TmMn2Ge2 [I4/mmm]; PBEsol; a-axis length: 3.881 Å; c: 10.69 Å; density ρ: 8.750 g/cm^3; avg. NN distance r_NN: 2.518 Å; smallest first-neighbour distance of manganese: 2.391 Å; longest Mn–X distance (X = first-shell neighbor): 2.391 Å [measured: a = 3.954, c = 10.823 Å (polycrystal, 300 K, powder X-ray diffraction)]
Ti6MoFe [I4/mmm], ε_[001] = +2.25%, uniaxial; rMS-RPBEl; calculated band gap: 0.00 eV
AgY3As2Te2 [P-4m2]; PET-MAD-S 1.6 (machine-learned potential) (remark: without LO-TO splitting); highest-frequency Γ mode without LO–TO splitting: 243 cm⁻¹
VCo7 [P-6m2]; TASK (remark: doubtful); magnetization M: 1.12 μ_B/atom
Ag2Si3 [P63/mmc]; GAM (remark: doubtful: it includes the strain energy of another functional's geometry); formation energy from the elements: 0.58 eV atom⁻¹
Pt3Ag7 [Amm2]; EAM (force field) (remark: without LO-TO splitting); highest-frequency Γ mode without LO–TO splitting: 191 cm⁻¹
Ba2AuCuAs2 [P-6m2], at 2 GPa; r2SCAN; a-axis length: 4.437 Å; c: 9.013 Å; density ρ: 7.403 g/cm^3; avg. NN distance r_NN: 2.839 Å; smallest first-neighbour distance of barium: 3.394 Å; longest Ba–X distance (X = first-shell neighbor): 3.429 Å
scheelite-type PbWO4 [I41/a], +1% uniaxial strain along [001]; PBEsol; electron band mass: 0.97 m₀
Mg2NiGaO6 [R3]; PBEsol; near-Fermi-level density of states (DOS, window half-width ≈ 0.2 eV): 0.587 states/eV per atom; electron spin polarization in an energy window around E_F: -68.06 %; maximum site-projected spin moment: 0.233 Bohr magnetons
Ni2AgPt4 [Imm2]; EAM (force field); bulk modulus B: 220 GPa
LiSbO3 [R-3c]; mBEEF; calculated direct gap E_g,dir: 2.770 eV
BaSrBi4O12 [C2/m]; PET-OMat-S (machine-learned potential); volume per atom: 17.6 Å^3/atom
SrPb2SnTe4 [P4/mmm], +0.75% shear strain between [110] and [001]; PET-OMat-S (machine-learned potential); strain energy: 0.059 meV atom⁻¹; stress in shear: 0.074 GPa
TiMoNi2Al4 [Pmm2]; r2SCAN-L; volume per atom: 13.8 Å^3/atom
Re4Fe2PtNi3 [P4mm]; r2SCAN; magnetization M: 0.52 μ_B/atom
HfSi3C4 [Amm2]; PBEsol (remark: without LO-TO splitting); highest-frequency Γ mode without LO–TO splitting: 843 cm⁻¹